AgCrSe2 [R3m], ferromagnetic / WC / net magnetic moment: 0.75 μB per atom [experimental value: AgCrSe2 (hexagonal delafossite-type, polar R3m): saturation moment per atom = 0.7 μB (single crystal, in a saturating field, pulsed-field magnetization)]
YTiFe4 [F-43m] / PET-OMat-S (machine-learned potential) / longitudinal speed of sound in a polycrystal: 4.838 km/s / transverse speed of sound in a polycrystal: 2.706 km/s / elastic Debye temperature: 368.4 K
Sr2HfSnO6 [I4/m], in the Sr2RuSnO6 lattice / LDA / calculated band gap: 4.67 eV
Ga4AsN3 [P-43m] / LDA (remark: without LO-TO splitting) / highest zone-center phonon frequency: 536 cm⁻¹